Calculated properties

GeSi3C3Sn (space group No. 156) by SCAN → density of states N(E) averaged over approximately E_F ± 0.4 eV 0.112 states/eV per atom
A15 GaNb3 by MACE-MPA-0 (machine-learned potential) → cell volume per atom 17.3 Å^3/atom; vs observed: volume 17.21 Å³/atom (diffraction)
NaTl (space group Pm-3m), (110) surface, 13.6 Å film by DFT (PBE) → computed band gap 0.00 eV
ordered FeSe0.25S0.75, isolated sheet by DFT-LDA (remark: doubtful: the cell and its end members may not have kept one structure) → mixing energy relative to isostructural FeS and FeSe sheets -4.234 meV atom⁻¹
wurtzite AlP (space group No. 186), neutral native P interstitial, 36-atom simulation cell by DFT-LDA (remark: doubtful) → total spin magnetic moment of the cell 0.491 μB, highest spin moment of any atom 0.143 μB
ordered Si0.5Ge0.375Sn0.125 (space group No. 156), Pb replacing Sn, 1/4 substitution by DFT (r2SCAN) (remark: doubtful: it includes the strain energy of another functional's geometry) → substitutional energy 0.83 eV
In3Al5P2As2Sb4 (space group No. 8) by PET-OMat-S+D3(BJ) (machine-learned potential) → K_0 58 GPa
Ge2PBr (space group No. 31), isolated sheet, 2L by vdW-DF-cx → electron affinity 4.24 eV